Computed values

compound	symmetry	system	functional	result	measured
HgZn₅Te₆	Cm, monoclinic	-3% biaxial strain in the (100) plane, other dimensions held	r²SCAN	me* 0.11 mₑ	-
ordered Ta₀.₂₅Nb₀.₇₅Co₂	P4̄m2, tetragonal	-3% biaxial strain in the (001) plane	r²SCAN	electronic density of states near the Fermi level (within about 0.4 eV) 1.286 states/eV per atom	-
CuPt-ordered InP₀.₅As₀.₅	-	-1% uniaxial strain along [0001]	DFT-LDA	frequency of the lowest Γ-point optical mode (negative values denote imaginary frequencies) 45.28 1/cm	-
In₃GaAl₂N₆	P3m1, trigonal	+2.4% biaxial strain in the (11-20) plane, other dimensions held	GGA-PBEsol	directional harmonic mean hole mass ⟨1/mh*⟩⁻¹ 0.201 mₑ; energy relative to the unstrained structure 16.79 meV per atom; mean biaxial stress (tension positive) 8.370 GPa	-
wurtzite boron nitride	-	+1.5% uniaxial strain along [0001]	DFT-LDA	frequency of the lowest Γ-point optical mode (negative values denote imaginary frequencies) 474.7 1/cm; mean clamped-ion dielectric constant 4.601	unstrained BN (F-43m): electronic permittivity 4.5
V₂Ti₂O₇	Ima2, orthorhombic	-	PBE+U	volume 12.4 A^3/atom	-
CdZnSeTe	Pm, monoclinic	+2% biaxial strain in the (001) plane	Stillinger-Weber (force field)	energy relative to the unstrained structure 6.667 meV per atom; mean biaxial stress (tension positive) 1.891 GPa	-
Au3Ag3Sn2	P4mm	at 10 GPa	DFT-LDA	electronic density of states near the Fermi level (within about 0.2 eV) 0.283 states/eV per atom	-
Al₂Ge₄O₁₁	P1̄, triclinic	-	r2SCAN+rVV10	computed lowest direct band-gap energy E_dir 2.937 eV	-
SnGe₃Se₂S₂	Pm, monoclinic	-	HSE06@PBE	computed lowest direct band-gap energy E_dir 1.555 eV	-
GaAlNSb	R3m, rhombohedral	on the lattice of GaAlNAs	GGA-PBE	average nearest-neighbor distance 2.064 Å; mean distance between the antimony site and the 4 closest atoms 2.520 Å	-
PbSiGe₂	P3m1, trigonal	on the lattice of SnSiGe2	GGA-PBEsol	average nearest-neighbor distance 2.483 Å; mean distance between the lead site and the 4 closest atoms 2.622 Å	-